Calculated properties

monoclinic Li2 S1 Te3 Tl2 [C2, #5] by DFT-HSE06 -> shortest distance from Tl to its first shell of neighbours 2.592 Å, longest distance from Tl to its first shell of neighbours 2.853 Å
hexagonal B6 Sc1 V2 [P6/mmm, #191] by optB88-vdW -> volume 8.5 Å³ per atom
monoclinic La3 S3 Se2 Te1 Tl3 [Cm, #8] by DFT-HSE06 -> volume 32.0 Å³ per atom
tetragonal B3 C1 Pd8 [P422, #89] by PBEsol+SOC -> density of states within about 0.4 eV of the Fermi level 0.391 states/eV per atom
BaTiV2O8 [P-3m1] by DFT-PBEsol -> formation energy -2.80 eV per atom
monoclinic Al7 C2 Ga1 O8 [Cm, #8] by DFT-r2SCAN -> mean distance from Al to its 4 nearest neighbours 1.837 Å, mean distance from Ga to its 4 nearest neighbours 1.910 Å
rhombohedral Hg1 S4 Zn3 [R3m, #160] by DFT-PBEsol -> lowest optical phonon at the zone centre (negative if imaginary) 29.22 cm⁻¹, mean lattice thermal conductivity at 300 K 3.231 W/(m K), lattice thermal conductivity across the c axis at 300 K 4.225 W/(m K), mean lattice thermal conductivity at 300 K with a single isotope of each element 3.372 W/(m K)
MgSnSb2 [I-42d] by PET-OMAD-S (machine-learned potential) -> formation energy -0.10 eV per atom
delta-Pd2Al3 [P-3m1], +2% biaxial strain in the (11-20) plane, other dimensions held by LDA (VWN) -> density of states within about 0.2 eV of the Fermi level 0.242 states/eV per atom
ZrRh2Au [P4/mmm], on the lattice of ZrRh2Cu by PET-OMat-S (machine-learned potential) -> lowest optical phonon at the zone centre (negative if imaginary) 147.6 cm⁻¹
tetragonal La1 Ru1 Si3 [I4mm, #107] by DFT-r2SCAN (remark: without LO-TO splitting) -> highest zone-center phonon 376 cm⁻¹
orthorhombic Ge1 Ru2 [Immm, #71] by DFT-HSE06 -> computed band gap 0.00 eV
tetragonal Co2 Ge2 Zr1 [I4/mmm, #139], (110) biaxial strain, ε = -1.6% by HSE03 -> density of states within about 0.2 eV of the Fermi level 0.350 states/eV per atom, energy relative to the unstrained cell 9.000 meV/atom, mean in-plane stress, positive in tension -6.501 GPa
trigonal C3 Hf1 Nb2 [P3̄m1, #164] by HISS+SOC -> density of states within about 0.2 eV of the Fermi level 0.204 states/eV per atom
β-InCl [Cmcm, #63] by DFT-r2SCAN -> volume 29.5 Å³ per atom; vs observed: InCl (P213): volume 29.56 Å³/atom (diffraction)
WMoS4 [P-6m2], -3% uniaxial strain along [11-20] by revPBE0 -> computed band gap 2.16 eV; vs observed: unstrained WMoS4 (alloy, P63/mmc): band gap 1.4 eV (photoluminescence at ambient conditions)
tetragonal Ca1 F2 S1 Sr1 [P4/mmm, #123], superlattice with 2/2 periodicity by DFT-r2SCAN -> electron effective mass 0.70 electron masses
antiferroelectric KCN by DFT-r2SCAN -> volume 22.6 Å³ per atom
monoclinic Cd4 Mg2 S1 Se4 Te1 [C2/m, #12] by DFT-PBEsol -> volume 22.1 Å³ per atom
Mg2HgZnTe4 [I-42m] by vdW-DF2 -> formation energy -0.63 eV per atom
orthorhombic Ir2 Mg4 Sc3 Y1 [Amm2, #38], (010) biaxial strain, ε = -2.25% by DFT-r2SCAN -> lowest optical phonon at the zone centre (negative if imaginary) 88.43 cm⁻¹
K2PdS2 [Cmc21] by PET-OMAD-S (machine-learned potential) -> volume 24.3 Å³ per atom
orthorhombic F1 H1 O1 [P2₁2₁2₁, #19] by HSE06+D3 (remark: doubtful: two programs disagree under rVV10) -> volume 10.1 Å³ per atom
cubic In4 Mg1 O8 Zn1 [F4̄3m, #216], uniaxial strain ε = -2.25% along [111] by r²SCAN+rVV10 -> energy relative to the unstrained cell 3.912 meV/atom, uniaxial stress, positive in tension -4.342 GPa
orthorhombic Ag2 Ge1 S1 Te2 [Cmc2₁, #36], under 1 GPa by PET-OMat-S+D3(BJ) (machine-learned potential) -> volume 26.5 Å³ per atom
trigonal Cd5 Hg1 Se2 Te4 [P3m1, #156] by PET-OMat-S (machine-learned potential) -> lowest optical phonon at the zone centre (negative if imaginary) 17.89 cm⁻¹, mean lattice thermal conductivity at 300 K 1.551 W/(m K), lattice thermal conductivity across the c axis at 300 K 1.601 W/(m K), lattice thermal conductivity along the c axis at 300 K 1.450 W/(m K), mean lattice thermal conductivity at 300 K with a single isotope of each element 1.562 W/(m K)
ZrGeO4 [Cmmm] by DFT-PBEsol (remark: without LO-TO splitting) -> highest zone-center phonon 781 cm⁻¹; vs observed: ZrGeO4 (I41/a): highest zone-centre phonon 802 cm⁻¹ (powder, Raman spectroscopy)
Sr2RuAlO6 [Fm-3m], +0.5% biaxial strain in the (001) plane by MACE-MPA-0 (machine-learned potential) (remark: not the ground state) -> volume 11.9 Å³ per atom
LiSr2NS [P4/mmm], on the lattice of LiCa2NS by DFT-r2SCAN -> density of states within about 0.2 eV of the Fermi level 0.054 states/eV per atom
tetragonal Ge1 P2 Zn1 [P4̄m2, #115] by optB86b-vdW -> volume 20.3 Å³ per atom; vs observed: Ge1 P2 Zn1 (I-42d): volume 20.05 Å³/atom (diffraction)
Ti2CuAg3 [P-6m2], -1.5% biaxial strain in the (11-20) plane by DFT-PBEsol -> volume 15.3 Å³ per atom
MgCd3S2Se2 [Fmm2] by DFT-HSE06 -> computed band gap 2.22 eV